DFT results

YFe6Ga6 in Immm, No. 71 was studied in r2SCAN, where its net moment equals 1.01 μB/atom. Measurements on YFe6Ga6 (alloy, I4/mmm) find a saturation moment per atom of 0.6615 μB (magnetization). Within HSE06, BeGa2O4 in Pm, No. 6 is found to have a computed least direct gap of 4.24 eV. RbFeSe2 in C2/c, No. 15 was studied in r2SCAN+rVV10, where its shear modulus equals 9 GPa and its Young's modulus equals 24 GPa. LiVO2F2 in P21/m, No. 11 was studied in r2SCAN+U, where its energy of formation equals -2.72 eV/atom. Co7Ir in Fm-3m was studied in PBE, where its energy of formation equals 0.03 eV/atom. KCuS in Cmcm, No. 63 was studied in HSE06, where its computed least direct gap equals 2.67 eV. ZrVCl6 in P-31c, No. 163 was studied in r2SCAN+U+rVV10, where its energy of formation equals -1.92 eV/atom. Within PBE, CaCd2Sb2 in P-3m1, No. 164 is found to have a density of 5.72 g/cm³, an energy above competing phases of -44 meV/atom and a cohesive energy of 2.23 eV/atom. Within DD-r2SCANH with spin-orbit coupling, CsCuTe in Cmcm, No. 63 is found to have an excess of the least direct gap over the band gap by DD-r2SCANH of 0.10 eV. Within r2SCAN, BaLuF5 in C2/c, No. 15 is found to have a net moment of 0.00 μB/atom. Cu2IO6 in P21212, No. 18 was studied in r2SCAN, where its density equals 6.11 g/cm³, its energy above competing phases equals 30 meV/atom, its cohesive energy equals 3.33 eV/atom and its states at Fermi level equals 0.18 per eV per atom. Within r2SCAN, Cs2AuSb in Cmcm, No. 63 is found to have an energy of formation of -0.63 eV/atom. Within r2SCAN+rVV10, rubidium magnesium phosphate in R-3, No. 148 is found to have a density of 3.41 g/cm³, an energy above competing phases of 8 meV/atom and a cohesive energy of 5.25 eV/atom. Within r2SCAN, Sr2Pt3O8 in R-3m, No. 166 is found to have a volume of 14.3 Å³/atom. LuZrHgGa2 in P42/mnm, No. 136 was studied in PBE, where its energy of formation equals -0.47 eV/atom. Within r2SCAN, Li2ZnTiO4 in Pc, No. 7 is found to have a net moment of 0.00 μB/atom. Within HSE06, KErO2 in R-3m, No. 166 (remark: 4f levels left out) is found to have a computed band gap of 5.64 eV. thallium(I) selenide in P31m, No. 157 was studied in r2SCAN+rVV10, where its net moment equals 0.00 μB/atom. Within r2SCAN+rVV10, Sc3Cr2O3Cl9 in P-3, No. 147 (remark: the magnetic order is undecided) is found to have a largest atomic moment of 2.71 μB, a magnetisation of 0.21 T and a lead of parallel spins over the best other order of 0.0 meV per magnetic atom. chromium trioxide in Ama2, No. 40 was studied in r2SCAN, where its density equals 2.82 g/cm³, its energy above competing phases equals 38 meV/atom and its cohesive energy equals 4.64 eV/atom. In experiments on it, the density is 2.8 g/cm³ and the cohesive energy is 4.4911 eV per atom (rhombic, 0 K). Rb4SnO4 in P-421c, No. 114 was studied in PBE, where its volume equals 23.8 Å³/atom. In the lab, Rb4SnO4 (P-1) shows a volume of 22.45 Å³/atom (293 K, diffraction). CsAu(OH)4 in Amm2, No. 38 was studied in r2SCAN+rVV10, where its net moment equals 0.00 μB/atom. Within PBE, V2MnBC2 in Cmcm, No. 63 is found to have a net moment of 0.00 μB/atom. Within PBE, LaPt2Al3 in P6/mmm, No. 191 is found to have a density of 8.96 g/cm³, a cohesive energy of 5.24 eV/atom and a states at Fermi level of 0.55 per eV per atom. Within r2SCAN, EuYN2 in P4/mmm (remark: the magnetic order is undecided) is found to have a largest atomic moment of 6.22 μB, a magnetisation of 1.14 T, a size of the spin polarisation at Fermi level of 100 % and a lead of parallel spins over the best other order of 0.0 meV per magnetic atom. CsSc(CO3)2 in R-3m was studied in r2SCAN, where its energy of formation equals -2.27 eV/atom. Within r2SCAN, KCuTi2Se4 in R-3m, No. 166 is found to have a net moment of 0.00 μB/atom. Within r2SCAN, CmNiOs in Imma, No. 74 is found to have an energy of formation of -0.26 eV/atom. Within r2SCAN, Li2Ga7 in R3m is found to have a computed least direct gap of 0.68 eV. paraelectric hexagonal yttrium manganite in P63/mmc, No. 194 was studied in r2SCAN+U, where its bulk modulus equals 171 GPa. Cu2ZnO2 in P41212 was studied in r2SCAN, where its volume equals 12.0 Å³/atom. FeBrCl in Pmn21, No. 31 was studied in r2SCAN+U+rVV10, where its density equals 4.17 g/cm³ and its energy above competing phases equals 40 meV/atom.